Comparing methods with experiment: superconducting temperature

Heusler Ni2HfAl (Fm-3m). Calculations give 2.7 K with isotropic Eliashberg theory in r2SCAN and 2.9 K with anisotropic Eliashberg theory in r2SCAN. In the lab it is 0.74 K.

Laves phase RbBi2. Calculations give 3.5 K with anisotropic Eliashberg theory in PBEsol and 3.4 K with isotropic Eliashberg theory in PBEsol. Measurements give 4.25 K, 4.15 K (by magnetic susceptibility, on a polycrystal) and 4.2 K (C15).

rock-salt VC (Fm-3m). Calculations give 14.4 K with isotropic Eliashberg theory in PBEsol, 16 K with anisotropic Eliashberg theory in PBEsol and 18.1 K with isotropic Eliashberg theory in r2SCAN. Experiment gives 3.2 K (NaCl type, after C+ ion implantation).

LuGa3 (Pm-3m). Calculations give 1.5 K with isotropic Eliashberg theory in PBEsol, 2.5 K with r2SCAN and 2.2 K with isotropic Eliashberg theory in r2SCAN. Measurements give 2.3 K and 2.2 K (give or take 0.25, by magnetisation, heat capacity and resistivity, on a single crystal).